1. SrMgIn<sub>8</sub> in P4/m: DFT-PBEsol density ρ 6.62 g/cc, electronic DOS g(E<sub>F</sub>) 0.47 per eV per atom
2. LiBH4 in P213: rev-vdW-DF2 volume per atom 8.0 Å³/atom
3. Te6O11Cl2 in P21: DFT-r2SCAN net magnetization 0.00 Bohr magnetons per atom
4. CaPtGe<sub>3</sub> in I4mm: DFT-r2SCAN ΔH<sub>f</sub> -0.59 eV per atom
5. KPt<sub>5</sub>(CN)<sub>11</sub> in C2: DFT-HSE06 calculated direct band gap 4.23 eV, calculated band gap including spin-orbit coupling 3.88 eV
6. KBaN in F-43m: DFT-r2SCAN ΔH<sub>f</sub> -0.07 eV per atom
7. antiperovskite La<sub>3</sub>InN in Pm-3m: r²SCAN+rVV10 volume per atom 26.8 Å³/atom [experiment: volume = 26.96 Å³/atom (diffraction)]
8. BaPt3Se4 in P4/m: DFT-r2SCAN density ρ 9.29 g/cc, energy relative to competing phases 20 meV per atom, cohesive energy per atom 4.53 eV per atom